First-principles data

Calculations on NaCuHgSnSe4 (I-4) (-2.4% biaxial strain in the (110) plane) with SCAN0 yield a computed E_g of 1.5 eV.
With PET-MAD-S 1.6 (machine-learned potential), we obtain for Cs2MgI2Cl2 (I4/mmm) (-0.75% uniaxial strain along [100]) an energy relative to the unstrained structure of 0.140 meV per atom and a stress along the uniaxial loading direction (positive for tension) of -0.169 GPa.
With DFT-PBEsol, we obtain for orthorhombic Y2AgHgGa4Al2 (C222, no. 21) a computed E_g of 0.0 eV.
Calculations on monoclinic Ag3NbS2TeSe (Cm, no. 8) (+2% equibiaxial strain in (001), other strain components zero) with SevenNet-0 (machine-learned potential) yield an energy relative to the unstrained structure of 3.305 meV per atom and an average in-plane normal stress (+ tensile, − compressive) of 0.842 GPa.
Calculations on Cs3RbPd2Te3Se (P1) with DFT-r2SCAN yield a Se–neighbour distance averaged over the 2 closest atoms of 2.553 Å.
Calculations on monoclinic Cs2Al2Se3S (Pm, no. 6) with vdW-DF-cx (remark: doubtful: it includes the strain energy of another functional's geometry) yield a formation energy referenced to the Ama2 phases of CsAlS2 and CsAlSe2 of -3.061 meV per atom.
With DFT-r2SCAN, we obtain for CdSiP2 chalcopyrite a min. optical phonon freq. at Γ (imag. as negative) of 69.37 cm-1, an orientation-averaged phonon thermal conductivity at room temperature of 12.87 W/(m·K), a basal-plane (⊥ c) lattice thermal conductivity at room temperature of 13.21 W/(m·K), a κ_ph ∥ c at room temperature of 12.19 W/(m·K) and a κ_l,avg (300 K, no isotope scattering) of 13.25 W/(m·K). When it is measured, the thermal conductivity is 13.6 W/(m K) (295 K) and the thermal conductivity is 13.6 W/(m K) (chalcopyrite, single crystal).
Calculations on CsKAuP (P21/m) with DFT-r2SCAN yield a unit-cell edge length a of 6.232 Å, a b of 6.409 Å, a lattice constant c of 6.737 Å, a mass density of 5.226 g/cm³, an average nearest-neighbor distance ⟨d_NN⟩ of 2.941 Å and a β (conventional cell) of 109.2 degrees.
With PET-OMAD-S (machine-learned potential), we obtain for In4AlP4As (Imm2) (-1.5% biaxial strain in the (010) plane) an energy relative to the unstrained structure of 4.461 meV per atom and an average in-plane normal stress (+ tensile, − compressive) of -1.909 GPa.
Calculations on RbSnInCl6 (P312) with PET-MAD-S 1.6 (machine-learned potential) yield an elastic stiffness constant C11 of 24.30 GPa, an elastic stiffness constant C12 of 23.57 GPa, an elastic stiffness constant C13 of 10.46 GPa, an elastic stiffness constant C33 of 10.63 GPa and an elastic stiffness constant C44 of 6.75 GPa.
Calculations on trigonal InGa3Al2P6 (P3m1, no. 156) with DFT-PBEsol (remark: doubtful) yield an average ε_∞ of 9.777 and a direction-averaged n(0) of 3.127.
Calculations on tetragonal Hf4ZnCu (P4/mmm, no. 123) with vdW-DF-cx yield an atomic volume of 19 Å³ per atom.
Calculations on cubic Mo3W (Pm-3n, no. 223) with DFT-r2SCAN yield a ρ(300 K) of 20 uOhm cm.
Calculations on cubic HfMnCuRh (F-43m, no. 216) with PET-OMat-S (machine-learned potential) yield a G_VRH of 23.77 GPa, a Young's modulus (Voigt–Reuss–Hill average) of 67.55 GPa, an elastic stiffness constant C11 of 147.3 GPa, an elastic stiffness constant C12 of 140.7 GPa, an elastic stiffness constant C44 of 64.33 GPa and a ν_VRH of 0.421.
Calculations on orthorhombic BaIn2 (Imma, no. 74) ((001) biaxial strain, ε = +1.5%) with WC yield an atomic volume of 32 Å³ per atom.
Calculations on rhombohedral Sn2Zn2SeTe3 (R3m, no. 160) with DFT-HSE06 yield a DOS within ~0.2 eV of E_F of 0.038 states/eV per atom.